Simulation summary

(100) rutile HfO$_2$ surface, film 12.1 angstroms in thickness | GGA-PBEsol | ionization energy: 7.73 eV
wurtzite AlN (P63mc), (10-10) surface, 8.1 Å film | GGA-PBE | ionization energy: 5.63 eV; vs observed: AlN (P63mc): ionisation energy = 9.5 eV (air-exposed epitaxial film, unchanged after sputter and anneal, synchrotron ARUPS)
wurtzite ZnO (P63mc), (10-10) surface, 8.4 Å film | HSE06@PBE | ionization energy: 7.34 eV; vs observed: ionisation energy = 8 eV ((10-10) face)
YCoO3 (R-3c), (11-20) surface, 5.3 Å film | GGA-PBE | ionization energy: 4.62 eV
CrCl3, Ti substituting for Cr in a sheet, 1 in 8 | GGA-PBE | ionization energy: 5.39 eV
Si2CN4 (Aea2), (100) surface, 11.1 Å film | optB88-vdW | ionization energy: 6.73 eV
zinc-blende SnC (F-43m), (110) surface, 7.1 Å film, hydrogen-capped | r²SCAN | ionization energy: 4.73 eV
gallium aluminum indium nitride Ga$_3$AlIn$_2$N$_6$ (P31m), (10$\bar{1}$0) surface, film 14.8 angstroms in thickness | GGA-PBEsol | ionization energy: 5.48 eV